First-principles data

As measured, As3Ca5 (P63/mcm) has a = 8.43, c = 6.75 Å (Mn5Si3 type, X-ray diffraction).
Task: estimate the r2SCAN result for As$_3$Ca$_5$ (P6$_3$/mcm).
Answer: cell parameter a 8.507 Å and c 6.790 Å

In the lab, ScPt (Pm-3m) shows a = 3.268 Å.
Task: estimate the r2SCAN result for B2 ScPt (Pm-3m).
Answer: cell parameter a 3.286 Å, density 11.24 g/cm³, average nearest-neighbor distance ⟨d$_{NN}$⟩ 2.845 Å and minimum atomic pair distance r$_{min}$ 2.845 Å

Q: What does r2SCAN give for I substituting for Te in MgPd7Te2 (Fmmm) (1 in 6)?
A: The cell parameter a is 5.676 Å, the cell parameter along the b axis is 5.693 Å, the c is 22.34 Å, the ⟨d⟩ from the doped site to its 8 NNs is 2.837 Å and the change in average atomic volume is 0.962 %.

Q: What does r2SCAN give for Pt substituting for Zr in rock-salt ZrN (Fm-3m) (1 in 27)?
A: The cell parameter a is 4.599 Å, the ⟨d⟩ from the doped site to its 6 NNs is 2.473 Å and the change in average atomic volume is 0.844 %.

Q: What does r2SCAN+D3(BJ) give for Se$_2$Si (P2$_1$/c)?
A: The cell parameter a is 6.319 Å, the cell parameter along the b axis is 16.97 Å, the c is 6.177 Å and the β angle of the conventional unit cell is 100.9 deg.

Task: estimate the HSE06 result for N$_6$Zn (C2).
Answer: cell parameter a 11.16 Å, cell parameter along the b axis 5.780 Å and c 7.284 Å

Q: What does PBEsol give for In substituting for Sn in Fe3SnC (Pm-3m) (1 in 8)?
A: The cell parameter a is 3.787 Å, the ⟨d⟩ from the doped site to its 12 NNs is 2.697 Å and the change in average atomic volume is 0.357 %.

As measured, Ca2BN2F (Pnma) has a = 9.182 Å (single crystal, single-crystal diffraction, on the paper's own axes) and a density of 2.745 g/cm³ (orthorhombic, from X-ray cell).
Q: What does r2SCAN give for Ca2BN2F (Pnma)?
A: The cell parameter a is 9.153 Å, the cell parameter along the b axis is 3.649 Å, the c is 9.945 Å, the density is 2.759 g/cm³, the average nearest-neighbor distance ⟨d$_{NN}$⟩ is 1.839 Å and the minimum atomic pair distance r$_{min}$ is 1.323 Å.

Task: estimate the HSE06 result for Sb$_{Te}$ in K$_3$SeTaTe$_3$ (R3m) (1 in 12).
Answer: cell parameter a 12.62 Å, c 7.099 Å, average distance from the impurity site to its closest neighbour 2.696 Å and change in average atomic volume 0.020 %

Task: estimate the r2SCAN result for As substituting for Te in MgCdZn2Te4 (I-42m) (1 in 16).
Answer: cell parameter a 6.221 Å, c 12.80 Å, ⟨d⟩ from the doped site to its 4 NNs 2.514 Å and change in average atomic volume -1.556 %

Task: estimate the r2SCAN result for Zn$_{Cu}$ in CuHf$_4$P (P4/mcc) (1 in 4).
Answer: cell parameter a 6.451 Å, c 5.234 Å, ⟨d⟩ from the doped site to its 10 NNs 2.764 Å and change in average atomic volume 0.501 %

Task: estimate the PBEsol result for Zn substituting for Al in Ga2Al2N3P (Cmm2) (1 in 8).
Answer: cell parameter a 6.645 Å, cell parameter along the b axis 6.688 Å, c 4.678 Å, ⟨d⟩ from the doped site to its 3 NNs 2.064 Å and change in average atomic volume 0.251 %

Q: What does r2SCAN give for Zr substituting for Nb (8-fold site) in Nb3Ru4In (R-3m) (1 in 12)?
A: The cell parameter a is 4.480 Å, the c is 22.03 Å, the ⟨d⟩ from the doped site to its 8 NNs is 2.736 Å and the change in average atomic volume is 0.451 %.

Task: estimate the r2SCAN result for Pb$_{Sn}$ (site 2 of 2) in HgMgP$_4$Sn$_2$ (I$\bar{4}$) (1 in 8).
Answer: cell parameter a 5.925 Å, c 11.57 Å, ⟨d⟩ from the doped site to its 4 NNs 2.607 Å and change in average atomic volume 0.735 %

Task: estimate the r2SCAN result for Mg$_{In}$ (next to 1 P and 3 Sb) in Al$_3$In$_2$P$_3$Sb$_2$ (R3m) (1 in 8).
Answer: cell parameter a 4.139 Å, c 52.03 Å, ⟨d⟩ from the doped site to its 4 NNs 2.639 Å and change in average atomic volume -0.972 %

Task: estimate the r2SCAN result for As$_{S}$ (site 3 of 4) in Pb$_7$S$_8$Sn (P4/mmm) (1 in 16).
Answer: cell parameter a 5.937 Å, c 11.95 Å, ⟨d⟩ from the doped site to its 6 NNs 2.956 Å and change in average atomic volume -0.354 %